We ran the study of a defect in DD-RSH-CAM (with r2SCAN's lattice and size correction) on $\mathrm{Zn_{i}}$ in Ge and found that its donor level below the CBM (DD-RSH-CAM) is 0.19 eV and its deepest defect level from the nearest band edge (DD-RSH-CAM) is 0.19 eV.
When Dy$_{2}$Co$_{2}$Ga intermetallic in Immm, #71 is calculated with revTPSS (remark: 4f moments left out; the magnetic order is undecided), the magnetic moment per atom is 0.00 μB per atom.
When the (11$\bar{2}$0) facet of Sc$_{2}$Fe$_{3}$Al intermetallic in P6$_{3}$/mmc, #194 is calculated with DFT-r2SCAN, the workfunction is 3.80 eV.
We ran r2SCAN+rVV10 on ordered In$_{0.125}$Ga$_{0.875}$Sb in F$\bar{4}$3m, #216 and found that its mean atomic volume is 29.2 A^3/atom.
When monoclinic WO$_{3}$ in P2$_{1}$/c, #14 is calculated with r2SCAN+rVV10, the G-modulus is 38 GPa and the elastic modulus is 90 GPa.
We ran DFT-r2SCAN on MgIrO$_{4}$ (magnesium iridium oxide) in P2$_{1}$/c, #14 and found that its mean atomic volume is 10.8 A^3/atom.
We ran DFT-HSE06 on Ag$_{2}$Se (silver selenide) in Pnma, #62 and found that its mean atomic volume is 20.7 A^3/atom. In experiments on Ag2Se (P212121), the volume is 19.86 Å³/atom (290 K, diffraction).
When La$_{12}$Ni$_{23}$Rh$_{36}$Pd intermetallic in P$\bar{6}$m2, #187 is calculated with DFT-r2SCAN, the bulk modulus B is 176 GPa.
When Zn2InSbO6 in R3 is calculated with derived from HSE06, and from the study of doping limits (r2SCAN, against HSE06's band edges), the energy difference between the n-type and p-type doping limits is 1.42 eV.
We ran DFT-r2SCAN on Ag$_{2}$GaAlO$_{4}$ (silver gallium aluminum oxide) in P$\bar{3}$m1, #164 and found that its E$_{form}$ is -1.79 eV per atom.
When the (100) facet of Sc$_{5}$Zr$_{5}$Ga$_{6}$ intermetallic in Amm2, #38 is calculated with DFT-r2SCAN, the surface formation energy is 1.57 J/m^2.
We ran DFT-HSE06 on TaIn$_{12}$Sb$_{3}$O$_{28}$ in C2/m, #12 and found that its magnetic moment per atom is 0.00 μB per atom.
When tetragonal La2CoO4 in I4/mmm is calculated with DFT-r2SCAN, the theoretical density is 7.00 g cm⁻³ and the cohesive energy is 6.36 eV per atom.
When ScNiSn intermetallic in Pnma, #62 is calculated with r2SCAN+rVV10, the E$_{form}$ is -0.67 eV per atom.
We ran r2SCAN+rVV10 on LiSH in Pcca, #54 and found that its mean atomic volume is 15.4 A^3/atom. In experiments on LiSH (Ama2), the volume is 15.90 Å³/atom (diffraction).
We ran DFT-HSE06 on ScInO$_{3}$ (scandium indium oxide) in R$\bar{3}$, #148 and found that its mean atomic volume is 12.2 A^3/atom.